Within rigid-ion Morse (force field), ordered Mg0.25Zn0.75O (space group P-43m, No. 215) (under uniaxial strain of +1.5% in the [001] direction) is found to have a mean atomic volume of 11.8 A^3/atom. GaYN2 (space group P3m1, No. 156) was studied in GGA-PBE, where its C33 equals 169.6 GPa, its C44 equals 32.75 GPa, its VRH Poisson's ratio equals 0.355, its polycrystalline longitudinal sound velocity equals 5.784 km s⁻¹, its S-wave velocity of the polycrystalline material equals 2.744 km s⁻¹ and its Debye temperature derived from elastic moduli equals 370.6 K. ordered AlSe0.75S0.25 (space group P3m1, No. 156) was studied in LDA, where its theoretical direct band gap equals 1.996 eV. Within rev-vdW-DF2, PtTaSe4 (space group C2/m, No. 12) is found to have a density of states N(E) averaged over approximately EF ± 0.2 eV of 0.547 states/eV per atom. Experimentally, unstrained ZnTe (F-43m) has an electronic permittivity of 7.28. Within GGA-PBE, ZnTe (space group F-43m) (+2% biaxial strain in the (111) plane) (remark: doubtful) is found to have a mean high-frequency relative permittivity of 9.353. Within r²SCAN, SnSi2 (space group C2/m, No. 12) is found to have an average distance from the Sn site to its 4 nearest neighbors of 2.694 angstrom. BiIn2Cu2 (space group P3m1, No. 156) was studied in PET-OMat-S (machine-learned potential), where its C44 equals 12.05 GPa, its VRH Poisson's ratio equals 0.415, its polycrystalline longitudinal sound velocity equals 2.900 km s⁻¹, its S-wave velocity of the polycrystalline material equals 1.105 km s⁻¹ and its Debye temperature derived from elastic moduli equals 133.5 K. Within GGA-PBEsol, Ru3WO8 (space group P2/m, No. 10) (+4.5% isotropic strain within the (001) plane) is found to have a strain energy per atom of 32.32 meV per atom and a mean biaxial stress (tension positive) of 11.36 GPa.